yttrium mononitride (space group Fm-3m), at the lattice parameters of ScN by PET-OMat-S (machine-learned potential) => longitudinal speed of sound in a polycrystal 9.226 km/s, transverse speed of sound in a polycrystal 5.046 km/s, elastic Debye temperature 741.5 K
Co-Ti compound CoTi (space group P-3m1), at the lattice parameters of CoAl by rVV10 => density of states within about 0.2 eV of the Fermi level 1.311 states/eV per atom, spin polarisation near the Fermi level -43.44 %, largest spin moment on one atom 1.740 μB
wurtzite beryllium telluride, +1.5% [11-20] uniaxial strain by GGA-PBE => calculated band gap 2.00 eV; vs expt.: unstrained BeTe (zinc blende, F-43m): band gap 2.8 eV (300 K, indirect, optical reflection)
MoWO₅ (molybdenum tungsten oxide) (space group Cmmm) by PET-OMAD-S (machine-learned potential) => shear modulus (Hill average) 55.56 GPa, Young's modulus (Hill average) 148.0 GPa, highest zone-centre vibration of the computed cell 956.0 cm⁻¹, energy relative to the I4mm order 35.63 meV/atom
C₂N₃Nb₄Ti (space group R-3m), external pressure of 2.5 GPa by GGA-PBE (remark: doubtful) => density of states within about 0.2 eV of the Fermi level 0.396 states/eV per atom
disilver trioxide (space group Pn-3m) by TPSS => volume 12.9 Å³ per atom; vs expt.: Ag2O3 (Fdd2): volume 12.36 Å³/atom (diffraction)
TiMo3Al2C2 (space group P3m1), +1% uniaxial strain along [0001] by GGA-PBEsol (remark: doubtful: the k-mesh, or the interpolation on it, may be too coarse) => density of states within about 0.2 eV of the Fermi level 0.386 states/eV per atom
Nb2VRu3Si3 (space group Amm2) by SevenNet-0 (machine-learned potential) => bulk modulus 214 GPa
Ba₂NbZrO₆ (barium niobium zirconium oxide) (space group P4/mmm), (100) biaxial strain, ε = -1.5% by GGA-PBEsol => lattice constant c 8.161 Å, density 6.645 g/cm³, mean distance to the nearest neighbour 2.200 Å, shortest distance from Zr to its first shell of neighbours 2.036 Å, longest distance from Zr to its first shell of neighbours 2.087 Å, strain normal to the (100) plane 0.914 %
K₂CuAs (potassium copper arsenide) (space group Cmcm) by PET-OMAD-S (machine-learned potential) (remark: without LO-TO splitting) => highest zone-center phonon 276 cm⁻¹
ordered NiGe₀.₅Si₀.₅ (space group Pmm2) by MACE-MPA-0 (machine-learned potential) (remark: doubtful) => formation energy -0.31 eV per atom
In2AlN2Sb (space group P3m1) by revPBE+D3(BJ) => calculated band gap 0.00 eV
magnesium germanium nitride (space group P-6m2) by MACE-MPA-0 (machine-learned potential) => formation energy -0.26 eV per atom
Br₂CsIPb (space group Amm2), -1.5% [100] uniaxial strain by GGA-PBEsol => lattice constant a 5.989 Å, lattice constant b 11.75 Å, lattice constant c 12.29 Å, density 4.815 g/cm³, mean distance to the nearest neighbour 3.129 Å, shortest distance from I to its first shell of neighbours 3.048 Å
Cd2SSe (space group P3m1), -0.5% biaxial strain in the (0001) plane by optB88-vdW (remark: doubtful: the differences between the cells may be largely numerical noise or rounding) => hole mass (harmonic mean over directions) 0.226 m_e
C₃GeSi₄ (space group Amm2) by GGA-PBEsol => volume 12.5 Å³ per atom
Fe-Co-Ni compound FeCo₂Ni (space group P4mm), at the lattice parameters of FeCo₂Pd by GGA-PBE => density of states within about 0.2 eV of the Fermi level 0.964 states/eV per atom, mean Fermi velocity 3.069 10⁵ m/s, spin polarisation near the Fermi level -63.14 %, largest spin moment on one atom 2.782 μB, Drude plasma energy (mean over directions) 5.986 eV, Drude plasma energy (in the basal plane) 6.260 eV
RhCuAl4 (space group P4/mmm), at 2.5 GPa by PET-OMat-S (machine-learned potential) => volume 16.3 Å³ per atom
CuPt-ordered InAs₀.₅Sb₀.₅ by PET-MAD-S 1.6 (machine-learned potential) => shear modulus (Hill average) 21.45 GPa, Young's modulus (Hill average) 56.07 GPa, elastic constant C11 80.40 GPa, elastic constant C12 33.08 GPa, elastic constant C13 29.96 GPa, elastic constant C33 89.19 GPa
NaV₃Ni₂O₈ (sodium vanadium nickel oxide) (space group Cm) by PBE+U => magnetic moment 0.14 μB per atom
PtSb (platinum antimonide) (space group Fm-3m) by LAK => calculated band gap 0.00 eV; vs expt.: PtSb (B8_1, P63/mmc): band gap 0 eV (a metal, no gap)
CoRu3Ni2Si3 (space group I-4m2) by r²SCAN => density of states within about 0.2 eV of the Fermi level 0.977 states/eV per atom, spin polarisation near the Fermi level -31.39 %, largest spin moment on one atom 1.432 μB
HfZrRe₂Si₂ (hafnium zirconium rhenium silicide) (space group Amm2), -2.25% [100] uniaxial strain by PET-OMAD-S (machine-learned potential) => volume 15.4 Å³ per atom
Mg3Zn5S4Se4 (space group Pm), +0.75% uniaxial strain along [010] by GGA-PBEsol => lattice constant a 9.429 Å, lattice constant b 3.983 Å, lattice constant c 9.429 Å, density 3.962 g/cm³, mean distance to the nearest neighbour 2.387 Å, shortest distance from Se to its first shell of neighbours 2.425 Å
GeO₆PbTi₂ (space group P4mm) by r²SCAN => calculated band gap 1.76 eV
Ge2Sb2Te5 (space group Cm), -3% uniaxial strain along [001] by PET-MAD-S 1.6 (machine-learned potential) => energy relative to the unstrained cell 5.664 meV/atom, uniaxial stress, positive in tension -1.920 GPa
Zr-Co-Ag compound Zr₄CoAg (space group I422) by EAM (force field) => lowest optical phonon at the zone centre (negative if imaginary) 75.42 cm⁻¹
Pb2ZrSnSe6 (space group Cm) by rSCAN => volume 34.1 Å³ per atom
LuMnSi (lutetium manganese silicide) (space group Pnma) by GGA-PBE => largest spin moment on one atom 2.790 μB; vs expt.: ordered moment 2.18 μB (for Mn, 2 K, neutron diffraction)
ordered Ta₀.₅Nb₀.₅Re (space group C2/m) by GGA-PBEsol => density of states within about 0.2 eV of the Fermi level 0.563 states/eV per atom, mean Fermi velocity 6.276 10⁵ m/s
CrGa4 (space group C2/m), +2% biaxial strain in the (001) plane by r²SCAN => density of states within about 0.4 eV of the Fermi level 0.426 states/eV per atom, largest spin moment on one atom 3.505 μB
HfN (space group P63/mmc), -0.8% uniaxial strain along [0001] by GGA-PBE => density of states within about 0.2 eV of the Fermi level 0.253 states/eV per atom, energy relative to the unstrained cell 1.287 meV/atom, uniaxial stress, positive in tension -4.106 GPa